RhAs (Pnma): calculated and measured properties

Volume. Calculations give 15.28 Å³/atom with a learned potential, on a structure that the potential relaxed and DFT didn't, by a learned potential, on a structure that it relaxed and DFT didn't. Measurements give 15.09 Å³/atom (diffraction).